Computed values

Task: estimate the SevenNet-0 (machine-learned potential) result for cobalt iron oxide (CoFeO₃) (R3c, #161).
Answer: stiffness matrix element C44 46.89 GPa, Poisson's ratio from the Hill-averaged bulk and shear moduli 0.300, longitudinal sound velocity vl (polycrystalline) 5.552 km/s, speed of sound (shear waves, polycrystal) 2.969 km/s and ΘD (elastic) 458.3 K

Q: What does r²SCAN give for tantalum oxide (Ta₂O₅) (C2/m, #12) (remark: doubtful: a label or description may not fit the structure that was computed)?
A: The density ρ is 5.984 g/cm³.
Experiment gives Ta2O5 (phase not stated) a density of 8.2 g/cm³ (given as specific gravity).

Q: What does PET-OMAD-S (machine-learned potential) give for Ti4Pt4Ge3Si (Amm2)?
A: The arithmetic mean of the Voigt and Reuss shear moduli is 61.00 GPa, the E_VRH is 162.2 GPa, the Poisson's ratio from the Hill-averaged bulk and shear moduli is 0.330, the longitudinal sound velocity vl (polycrystalline) is 4.936 km/s, the speed of sound (shear waves, polycrystal) is 2.488 km/s and the ΘD (elastic) is 322.4 K.

Q: What does PET-OMat-S (machine-learned potential) give for barium copper arsenide (BaCuAs) (P6̄m2, #187)?
A: The lowest optical-branch frequency at the BZ center (negative for an imaginary mode) is 94.10 cm^-1.

Task: estimate the GGA-PBEsol result for the Ni-Au-Ga compound Ni₂AuGa (P4/mmm, #123) (biaxially strained by +2.4% in the (001) plane).
Answer: average DOS within approximately ±0.2 eV of the Fermi level 0.376 states/eV per atom, mean carrier speed at the Fermi energy 2.697 10⁵ m/s, total energy per atom referenced to zero strain 7.461 meV per atom and mean in-plane stress (negative in compression) 3.678 GPa

Q: What does HSE give for yttrium gold nickel germanide (YAuNiGe₂) (I4̄m2, #119) (same cell size and shape as YCuNiGe₂)?
A: The average DOS within approximately ±0.2 eV of the Fermi level is 0.279 states/eV per atom.

Q: What does SCAN+rVV10 give for K₂H₂Se (C2/c, #15)?
A: The calculated E_gap is 4.0 eV.

Task: estimate the r²SCAN+SOC result for ordered NbNiSi₀.₂₅Ge₀.₇₅ (I4mm, #107) (+1.5% strain along [110], no Poisson relaxation).
Answer: average DOS within approximately ±0.4 eV of the Fermi level 0.704 states/eV per atom, total energy per atom referenced to zero strain 2.809 meV per atom and uniaxial stress σ (positive in tension) 4.159 GPa

Task: estimate the r²SCAN result for ordered CdSe₀.₆Te₀.₄ (Imm2, #44) (remark: without LO-TO splitting).
Answer: top zone-centre optical mode 188 cm^-1

Q: What does MACE-MPA-0 (machine-learned potential) give for La2Au3Cu (Pmm2)?
A: The cell volume per atom is 24 Å³ per atom.

Task: estimate the PET-MAD-S 1.6+D3(BJ) (machine-learned potential) result for Ba₄AsSe₂Cl (P2/m, #10).
Answer: arithmetic mean of the Voigt and Reuss shear moduli 21.76 GPa, E_VRH 54.15 GPa, Poisson's ratio from the Hill-averaged bulk and shear moduli 0.244, longitudinal sound velocity vl (polycrystalline) 3.683 km/s, speed of sound (shear waves, polycrystal) 2.143 km/s and ΘD (elastic) 214.7 K

Task: estimate the rVV10 result for 3R-MoSe₂ (R3m, #160) (-3% strain along [112̄0], no Poisson relaxation) (remark: without LO-TO splitting).
Answer: top zone-centre optical mode 332 cm^-1
When MoSe2 (2H, P63/mmc) is measured, the highest zone-centre phonon is 353 cm⁻¹ (few layers, film, 2 layers, 300 K, confocal Raman).

Task: estimate the r²SCAN result for Ba2CrO4 (I4/mmm).
Answer: speed of sound (shear waves, polycrystal) 2.539 km/s and ΘD (elastic) 345.2 K

Task: estimate the PET-OMat-S (machine-learned potential) result for ordered In₀.₄Ga₀.₆As₀.₂Sb₀.₈ (Imm2, #44).
Answer: lowest optical-branch frequency at the BZ center (negative for an imaginary mode) 36.20 cm^-1, average κL at 300 K 8.884 W/m-K and average lattice thermal conductivity of the isotopically pure crystal at 300 K 8.948 W/m-K

Task: estimate the GGA-PBEsol result for calcium lanthanum zirconium oxide (CaLa₂ZrO₆) (R3, #146).
Answer: low-frequency dielectric constant 21

Q: What does HSE03 give for ScNbSi (P4/nmm)?
A: The cell volume per atom is 18 Å³ per atom.